DFT-r2SCAN gives Ti₂V₂W₂Zn (space group #123) an average volume per atom of 15.0 A^3/atom.

DFT-r2SCAN gives AgScSe2 (space group P-3m1) an average volume per atom of 21.8 A^3/atom.

DFT-r2SCAN predicts that Cu2ZrTe2Se (space group C2/m) has an average volume per atom of 24.2 A^3/atom.

r2SCAN+rVV10 predicts that KNa₂CoV₂O₈ (space group #147) has an average volume per atom of 12.1 A^3/atom.

DFT-r2SCAN gives NiAs-type MgTe an average volume per atom of 26.3 A^3/atom. In the lab, MgTe (P63mc) shows a volume of 32.42 Å³/atom (diffraction).

DFT-r2SCAN predicts that LiZn2SnO4 (space group I-42m) has an average volume per atom of 12.6 A^3/atom.

r2SCAN+rVV10 gives SrSnS2 (space group Pm) an average volume per atom of 25.2 A^3/atom.

r2SCAN+rVV10 gives ordered Sn₀.₅Ge₀.₅Te (space group #227) an average volume per atom of 28.9 A^3/atom.

r2SCAN+rVV10 gives Ca₂AsI (space group #166) an average volume per atom of 30.4 A^3/atom. When Ca2AsI (R-3m) is measured, the volume is 31.10 Å³/atom (diffraction).

r2SCAN+D4 gives Y2HPO2 (space group Cmcm) an average volume per atom of 14.5 A^3/atom.

DFT-HSE06 gives ZrPtCd₂ (space group #225) an average volume per atom of 18.6 A^3/atom.

r2SCAN+rVV10 gives AcOI (space group #129) an average volume per atom of 27.8 A^3/atom.

DFT-r2SCAN gives CrF₂ (space group #14) an average volume per atom of 13.0 A^3/atom. Measurements on it find a volume of 12.96 Å³/atom (diffraction).

DFT-r2SCAN predicts that Ti₂Nb₂O₉ (space group #63) has an average volume per atom of 12.9 A^3/atom.

HSE06+D3 gives HgZnSe2 (space group P3221) an average volume per atom of 22.5 A^3/atom.

DFT-HSE06 predicts that MgB₇ (space group #74) has an average volume per atom of 7.8 A^3/atom. As measured, MgB7 (Imma) has a volume of 7.95 Å³/atom (293 K, diffraction).

DFT-PBEsol gives ScZrSe₂ (space group #187) an average volume per atom of 19.6 A^3/atom.

vdW-DF-cx gives MoSiSe₄ (space group #164) an average volume per atom of 20.7 A^3/atom.

DFT-r2SCAN predicts that YSbSe₃ (space group #36) has an average volume per atom of 29.5 A^3/atom.

vdW-DF-cx gives PaTe5 (space group Cmcm) an average volume per atom of 35.2 A^3/atom.

r2SCAN+rVV10 predicts that AlSi₄P (space group #156) has an average volume per atom of 20.3 A^3/atom.

DFT-r2SCAN predicts that monoclinic MnV₂O₆ has an average volume per atom of 11.2 A^3/atom. When it is measured, the volume is 11.39 Å³/atom (diffraction).

DFT-r2SCAN gives BaCu3AuTe2 (space group P21/m) an average volume per atom of 22.6 A^3/atom.

r2SCAN+rVV10 gives AlTe (space group R3m) an average volume per atom of 31.3 A^3/atom.